When GaP (P63mc) is measured, the band gap is 2.19 eV (nanostructure, film, 10 K, photoluminescence excitation). HSE06@PBE gives the (10-10) surface of wurtzite GaP [P63mc] (13.4 Å film) a calculated Eg of 2.11 eV. GW (G₀W₀@PBE) gives Bi2InSbS6 [Cm, #8] a calculated Eg of 1.57 eV. As measured, LaNbO4 (C2/c) has an optical gap of 4.35 eV (from a fit that allows for excitons, at an unstated temperature, by diffuse reflectance, on a powder). PBE0@PBE predicts that t-LaNbO4(001) surface (8.8 Å thick) has a calculated Eg of 6.67 eV. Experiment gives bulk MgCu2O3 (Pmmn) a band gap of 1.0 eV. DFT-PBE gives the (010) surface of güggenite (MgCu2O3) (14.3 Å thick) a calculated Eg of 0.00 eV. In the lab, GaP0.75As0.25 (alloy, F-43m) shows a band gap of 2.12 eV (300 K, indirect, single-crystal epitaxial film, optical measurement). WC predicts that Ga4AsP3 [P-43m] has a calculated Eg of 1.18 eV. DFT-HSE06 gives SnSi2 [Cm, #8] a calculated Eg of 0.74 eV. HSEsol predicts that a 2D form of Sn3GeN2Br2 has a calculated Eg of 1.20 eV. Measurements on MoTe2 (P63/mmc) find an optical gap of 1.1 eV (monolayer, direct). rev-vdW-DF2 gives a 2D form of 2H-MoTe2 (2-layer-thick film) a calculated Eg of 1.01 eV.